## Pb2Cd2S3Se in R-3m
rev-vdW-DF2 results
remark: doubtful: it includes the strain energy of another functional's geometry
formation energy per atom: -0.6 eV/atom

## Sc2Se3 (scandium(III) selenide) in No. 12
LDA results
remark: doubtful: the gap is so narrow that the bands may be inverted
directional harmonic mean hole mass ⟨1/mh*⟩⁻¹: 0.274 m_0

## IrRu7 in No. 42
HSE06 results
D(E) averaged from about 0.2 eV below to about 0.2 eV above EF: 0.629 states/eV per atom

## Ag2LaSb2Zr in No. 164
PBEsol results
formation energy per atom: -0.5 eV/atom

## Ag2Pt in No. 63
r2SCAN results
electron-phonon coupling strength λ: 0.091
electron mean free path (EMFP) at 300 K: 45.35 nm

## Ba2BrN in No. 166
r2SCAN results
volume: 29 Å³ per atom

## Ti2WSi6 in C222
TPSS results
D(E) averaged from about 0.2 eV below to about 0.2 eV above EF: 0.278 states/eV per atom

## VP (vanadium phosphide) in No. 187
PET-OMAD-S (machine-learned potential) results
C44: 206.4 GPa
maximum phonon frequency at Γ (simulation cell): 418.1 1/cm
Hill-averaged Poisson ratio: 0.213
isotropic aggregate VP: 8.117 km s⁻¹
isotropic aggregate VS: 4.902 km s⁻¹
Debye temperature from elastic constants: 688.6 K

## IrSbTe in P213
TASK results
calculated Eg (direct): 1.530 eV

## AlCo2Si2 in No. 164, biaxial ε∥ = +1.5%, (10-10) plane
HSE06 results
volume: 12 Å³ per atom

## AuHfZr2 in No. 123
PBEsol results
D(E) averaged from about 0.2 eV below to about 0.2 eV above EF: 0.767 states/eV per atom
⟨vF⟩: 2.660 10⁵ m/s
VRH shear modulus G: 50.42 GPa
E_Hill: 133.3 GPa
C11: 196.2 GPa
C12: 66.24 GPa

## HgTe in F-43m, -3% biaxial strain in the (001) plane
PBEsol results
volume: 34 Å³ per atom
observed: unstrained HgTe (F-43m): volume = 33.50 Å³/atom (diffraction)

## Cu3Au-type GeMn3, +2% biaxial strain in (001), no Poisson relaxation
mBEEF results
remark: doubtful: the cells may be in different spin or electronic states, so their differences needn't come from the stated change
D(E) averaged from about 0.2 eV below to about 0.2 eV above EF: 0.850 states/eV per atom
⟨vF⟩: 1.848 10⁵ m/s
spin polarisation of the electronic states near the Fermi level: -20.39 %
max. atomic spin moment ms: 2.924 μB
energy difference ΔE with respect to the unstrained lattice: 9.815 meV/atom
average of the two in-plane principal stresses (tension taken as positive): -3.704 GPa
observed: unstrained GeMn3 (Pm-3m): ordered moment = 0.87 μB (powder, for Mn, saturation magnetisation per Mn)

## AuHfPtRh in No. 47
PBEsol results
formation energy per atom: -0.8 eV/atom

## AgCa in No. 63
r2SCAN results
D(E) averaged from about 0.2 eV below to about 0.2 eV above EF: 0.554 states/eV per atom
⟨vF⟩: 6.028 10⁵ m/s

## TeSe2 in R-3m
HSE06+D3(BJ) results
remark: doubtful: it includes the strain energy of another functional's geometry
formation energy per atom: 0.1 eV/atom

## YSeI in Pmmn
optB88-vdW results
volume: 35 Å³ per atom

## AgInSe4Sn in No. 82
HSE06 results
calculated band gap Eg: 1.6 eV
observed: AgInSe4Sn (tetragonal): band gap = 0.94 eV

## Ag3S3SeV in No. 160
rMS-RPBEl results
remark: doubtful
CBM effective mass: 4.56 m_0

## HgPbS2 in No. 164
HSE06 results
calculated band gap Eg: 0.4 eV

## pseudocubic P4Si3 in No. 215, biaxial ε∥ = +1.5%, (110) plane
r2SCAN results
ρ: 2.578 g/cc
mean nearest-neighbour (NN) spacing: 2.278 Å
shortest Si nearest-neighbour distance: 2.275 Å
distance from Si to its farthest first-shell neighbor: 2.293 Å
out-of-plane strain ε⊥ for the (110) orientation: -0.514 %

## Hf2B in R-3m
PBEsol results
formation energy per atom: -0.5 eV/atom

## Al2GaInP2Sb2 in No. 6
PET-OMAD-S (machine-learned potential) results
VRH shear modulus G: 29.11 GPa
E_Hill: 75.13 GPa
Hill-averaged Poisson ratio: 0.290
calculated Vickers hardness (empirical relation): 4.396 GPa
isotropic aggregate VP: 4.721 km s⁻¹
isotropic aggregate VS: 2.567 km s⁻¹

## Bi2CdSe2Te2 in No. 5
HSE06 results
volume: 32 Å³ per atom

## 8H-zinc sulphide
TM results
calculated band gap Eg: 2.3 eV
observed: band gap = 3.83 eV (8H)

## HfNbO7Si2 in No. 5
TM results
remark: doubtful: it includes the strain energy of another functional's geometry
formation energy per atom: -2.7 eV/atom

## Ag2CdGeS4 in No. 121, under uniaxial strain of -1% in the [100] direction
B3LYP results
calculated band gap Eg: 1.9 eV
observed: unstrained Ag2CdGeS4 (orthorhombic, Pna2_1, Pna21): band gap = 2.32 eV

## Hg3SeTe2 in No. 156
OFR2 results
calculated band gap Eg: 0.0 eV

## La3Al in Pm-3m
r2SCAN results
volume: 31 Å³ per atom

## HfNbO4 in No. 109
OFR2 results
remark: doubtful: it includes the strain energy of another functional's geometry
formation energy per atom: -3.1 eV/atom

## AlCHf2 MAX phase
OFR2 results
calculated band gap Eg: 0.0 eV

## Sr6SeTe5 in C2/m
PBEsol results
minimum optical phonon frequency ω_min at the Γ point (imaginary modes negative): 61.76 1/cm
mean high-frequency relative permittivity: 6.101
lattice thermal conductivity (κxx + κyy + κzz)/3 at 300 K: 5.154 W/mK
isotopically pure lattice thermal conductivity κ_pure at 300 K, averaged over x, y and z: 5.250 W/mK
long-wavelength index of refraction (isotropic average): 2.470